DFT results

DFT (LDA) predicts that rutile SnO2 [P42/mnm] (remark: without LO-TO splitting) has a highest-frequency Γ mode without LO–TO splitting of 746 cm^-1. Measurements on it find a highest zone-centre phonon of 779.5 cm⁻¹ (rutile, powder, 80 K, Raman spectroscopy). DFT-PBE predicts that c-Si has a bulk modulus K of 89 GPa. Experimentally, it has a bulk modulus of 98 GPa (cubic diamond, 298 K). DFT-PBE predicts that Hf2Zr3O10 [R-3m, #166] (+3% biaxial strain in the (11-20) plane, other dimensions held) has a directionally averaged hole effective mass (harmonic mean) of 0.726 m₀ and a ⟨σ_∥⟩ (tension positive) of 14.29 GPa. PBEsol+U predicts that Ba2ZrTiO6 [P4mm, #99] has a calculated E_g (direct) of 2.455 eV.